| formula | space group | system | expt. | theory | remark | result |
|---|---|---|---|---|---|---|
| CaSi₃ | I4/mmm | point defect As_Si (site 2 of 2), substitution level 1/48 | - | HSE06 | - | electronic DOS in a window of about ±0.4 eV centered on the Fermi energy 0.277 states/eV per atom |
| WRh3 | Pmmn | (100) surface, 8.6 Å film | - | HISS | doubtful: it includes the strain energy of another functional's geometry | specific surface energy 2.86 J/m² |
| Ga₄Ni₃RuY₂ | P4̄m2 | neutral point defect V_Ni (4-fold site), calculated in a cell of 30 atoms | - | PBEsol | - | electronic DOS in a window of about ±0.4 eV centered on the Fermi energy 0.655 states/eV per atom |
| Mo₂TlO₂Cl₇ | P1̄ | - | - | r2SCAN | - | maximum local spin moment 0.850 μB |
| AlZnNi₄Hf₂(101̄0) surface | P3̄m1 | 3.5 Å thick film | - | r2SCAN+rVV10 | doubtful | electronic DOS in a window of about ±0.2 eV centered on the Fermi energy 0.837 states/eV per atom |
| Pd₂RuTa | P4/mmm | point defect Hf_Ta, substitution level 1/8 | - | r2SCAN | - | ΔE_sub -0.94 eV |
| Bi₃Mg₃Ga₂ | Fmmm | - | - | PBEsol | doubtful: the cell and its end members may not have kept one structure | alloy formation enthalpy from the Pm3̄m parent compounds GaBi₃ and GaMg₃ -68.86 meV/atom |
| Ga₄InAu₃Ca₂ | P4̄m2 | neutral point defect Ca_Au (5-fold site), calculated in a cell of 30 atoms | - | r2SCAN | - | mean outward relaxation of the nearest neighbours around the defect 0.342 Å; largest displacement magnitude among host-lattice atoms 0.442 Å |
| K₂RbH₂F | I4/mmm | neutral point defect V_F, calculated in a cell of 30 atoms | - | r2SCAN | - | mean outward relaxation of the nearest neighbours around the defect 0.137 Å; largest displacement magnitude among host-lattice atoms 0.220 Å |
| Al₈LaCa₃ | R3m | neutral point defect V_Al (site 2 of 4), calculated in a cell of 48 atoms | - | r2SCAN+SOC | - | electronic DOS in a window of about ±0.4 eV centered on the Fermi energy 0.483 states/eV per atom |
| ordered Cd₀.₇₅Zn₀.₂₅Se₀.₅Te₀.₅ | Pm | point defect Cu_Cd (site 2 of 3), substitution level 1/12 | - | r2SCAN | - | cell length a 7.226 Å; unit-cell parameter b 4.332 Å; c 7.561 Å; ⟨d_NN⟩ (dopant site, 4-fold coordination) 2.505 Å; volume change per atom -2.280 % |
| NiB (nickel monoboride) | Cmcm | point defect Se_B, substitution level 1/12 | - | PBEsol+DMFT | - | largest paramagnetic-state d-shell local moment at long times 0.060 μB; largest instantaneous d-shell magnetic moment 1.060 μB |
| CuPt₅P | P4/mmm | neutral point defect Cu_Pt (11-fold site), 28-atom cell, chemical potentials of the pure elements | - | r2SCAN+SOC | doubtful: it includes the strain energy of another functional's geometry | energy of formation -0.02 eV |
| Zr8In2C3N3 | P-3m1 | Pb substituting for Zr (next to 6 C), 1 in 24 | - | PBEsol | - | ΔE_sub 7.74 eV |
| CoCrTi₂(110) surface | P4/mmm | 4.2 Å thick film | - | PBEsol | - | specific surface energy 2.34 J/m² |
| CaGa4O7 | C2/c | C substituting for O (site 1 of 4), 1 in 14 | - | LDA | doubtful: it includes the strain energy of another functional's geometry | ΔE_sub 8.63 eV |
| PdYBa₂O₆ | Fm3̄m | point defect Zr_Y, substitution level 1/4 | - | r2SCAN+SOC | - | ΔE_sub -2.22 eV |
| NiCo₈Fe₂Mn(010) surface | Cmm2 | 10.5 Å thick film | - | HSE12 | - | net spin moment 2.20 μB per atom |
| perovskite strontium hafnium sulfide(100) surface | Pnma | 10.6 Å thick film | - | HISS+SOC | - | conduction band minimum below the vacuum level 4.12 eV |
| NiCo₂ | I4₁/amd | - | - | BEEF-vdW | doubtful: it includes the strain energy of another functional's geometry | enthalpy of formation 0.02 eV/atom |
| Ti3Nb3Al10 | Cmmm | neutral Ti vacancy (next to 8 Al and 4 Ti), 32-atom cell | - | r2SCAN | - | electronic DOS in a window of about ±0.4 eV centered on the Fermi energy 0.530 states/eV per atom |
| AlGa₃NAs₃ | Pmm2 | neutral point defect Ga_Al, 32-atom cell, chemical potentials of the pure elements | - | HSE06 | doubtful: it includes the strain energy of another functional's geometry | energy of formation 0.95 eV |
| ThSi₂ (thorium disilicide) | P6/mmm | - | volume = 19.35 Å³/atom (diffraction) | r2SCAN | - | atomic volume 20.4 Å³ per atom |
| BeZn3Se4 | R3m | - | - | HSE06 | - | cell length a 3.935 Å; c 38.70 Å; ρ_calc 5.000 g/cm³; average distance from each atom to its closest neighbor 2.374 Å; shortest interatomic distance 2.217 Å |